First-principles data

rSCAN gives Sb incorporated on the Cd sublattice in CdH₂O₂ (P-3m1) (1 in 9) a calculated widest gap near the Fermi level of 1.754 eV and a calculated gap between filled and empty levels of 0.000 eV. In the lab, CdH2O2 (P-3m1) shows a band gap of 4.45 eV (nanostructure, 40 nm, optical absorption).